PET-MAD-S 1.6 (machine-learned potential) gives BiSnAg₂Te₄ [#74] (Imma site ordering, fraction of unlike pairs = 46%) an E_f of -0.2 eV atom⁻¹. r²SCAN gives Zn₂AuPd₅Ca₈ [#42] (Fmm2 site ordering, fraction of unlike pairs = 33%) a cell volume per atom of 24 Å^3/atom. r²SCAN gives Sr3Ge2O7 [I4/mmm] a theoretical minimum vertical band gap of 2.825 eV. As measured, unstrained TiAg (P4/mmm) has a volume of 17.17 Å³/atom (diffraction). PET-OMAD-S (machine-learned potential) gives B11 TiAg [P4/nmm] (-0.8% uniaxial strain along [110]) a cell volume per atom of 17 Å^3/atom. MACE-MPA-0 (machine-learned potential) predicts that Pd6Ga [R-3] has a cell volume per atom of 16 Å^3/atom. r2SCAN+rVV10 gives Cr₂Se₂ClI [#25] (+2% (001) biaxial strain) a net spin moment of 1.0 μ_B/atom. DD-r2SCANH gives PdCsO₆Br [#149] (+1.5% (112̄0) biaxial strain) a theoretical band gap Eg of 3.8 eV. TASK predicts that AgScBaSe₃ [#11] (+1.6% (001) biaxial strain) has a theoretical minimum vertical band gap of 1.649 eV. GGA-PBEsol predicts that In₄Ni [#139] has a theoretical band gap Eg of 0.0 eV. GGA-PBEsol predicts that Mg2AlSbN4 [Pmn21] (-0.75% uniaxial strain along [001]) has a theoretical minimum vertical band gap of 1.675 eV. HSE predicts that Ni₄Pt₂Fe [#12] (remark: doubtful: it includes the strain energy of another functional's geometry) has an E_f of -0.2 eV atom⁻¹. r²SCAN predicts that Pb₇S₂Se₂Te₃ [#166] has an a-axis length of 4.435 Å, a cell length c of 75.92 Å, a density of 7.917 g/cm3 and an average nearest-neighbour interatomic distance of 3.101 Å. r²SCAN predicts that FeLi₄P₂ [#71] has a net spin moment of 0.5 μ_B/atom. OFR2 predicts that rock-salt SnTe [Fm-3m] (-2.4% uniaxial strain along [001]) has an energy difference ΔE with respect to the unstrained lattice of 7.595 meV/atom and a σ_uniaxial (tensile > 0) of -3.566 GPa. DFT-LDA predicts that Hf₅S₂Se₆Te₂ [#156] (remark: doubtful: it includes the strain energy of another functional's geometry) has an E_f of -1.3 eV atom⁻¹. DFT-LDA predicts that TaTe2 [P-6m2] has a density of states within about 0.4 eV of the Fermi energy of 0.701 states/eV per atom. HSE predicts that AlSiGe₂C₃N [#6] has a theoretical minimum vertical band gap of 4.046 eV and a directional harmonic mean hole mass ⟨1/mh*⟩⁻¹ of 0.536 mₑ. GGA-PBEsol gives GeSi7 [Cm] (+1.6% biaxial strain in the (010) plane, other dimensions held) (remark: doubtful) a CBM effective mass of 0.27 mₑ. PBE0 predicts that BiNS₂F₆ [#65] has a theoretical minimum vertical band gap of 3.730 eV. N12 gives Mo10CuRhAl4 [I-42m] a theoretical band gap Eg of 0.0 eV. GGA-PBEsol predicts that CaAl₂S₄ (calcium thioaluminate) [#97] (under uniaxial strain of +1.6% in the [100] direction) has a lowest zone-centre optic mode frequency (negative when imaginary) of 73.35 cm⁻¹, a mean electronic dielectric constant ε∞ of 5.239 and a polarization-averaged long-wavelength refractive index of 2.289. DFT-LDA predicts that AlRhCo [#216] has a net spin moment of 0.7 μ_B/atom. GGA-PBEsol gives Fe₂Ni₅Mn [#139] (-3% (001) biaxial strain) (remark: doubtful) an energy difference ΔE with respect to the unstrained lattice of 17.92 meV/atom. HSE predicts that Hg₄ZnS₂Se₃ [#44] (in the CdHg₄S₂Se₃ lattice) has a theoretical minimum vertical band gap of 0.293 eV. DFT-LDA gives Sn₄Ti₅Hf [#83] (+1.5% (001) biaxial strain) a density of states within about 0.2 eV of the Fermi energy of 0.993 states/eV per atom. PBEsol+D3 gives Au3AsS4 [Pmn21] (remark: doubtful: it includes the strain energy of another functional's geometry) an E_f of 0.1 eV atom⁻¹. MACE-MPA-0+D3(BJ) (machine-learned potential) gives SnGeSSe₃ [#11] a bulk modulus K of 32 GPa. DFT-LDA predicts that C₂Cl₄N₃P [#63] ((010) biaxial strain, ε∥ = +1.5%, ε⊥ = 0) has a theoretical band gap Eg of 3.4 eV. rVV10 predicts that C₃Se₈ [#2] (at 1 GPa) has a cell volume per atom of 23 Å^3/atom. GGA-PBEsol predicts that Co₃Ru₆Mo [#156] (+3% (101̄0) biaxial strain) has a density of states within about 0.2 eV of the Fermi energy of 1.059 states/eV per atom, a spin polarisation in the vicinity of the Fermi level of -10.27 %, a largest on-site spin moment of 1.558 μB, an energy difference ΔE with respect to the unstrained lattice of 36.34 meV/atom and a mean biaxial stress (tension positive) of 14.27 GPa. HSE gives NbTaLi₂O₆ [#146] a theoretical minimum vertical band gap of 5.198 eV. SOGGA predicts that rock-salt YN [Fm-3m] (+0.8% biaxial strain in the (110) plane) has a lowest zone-centre optic mode frequency (negative when imaginary) of 163.2 cm⁻¹.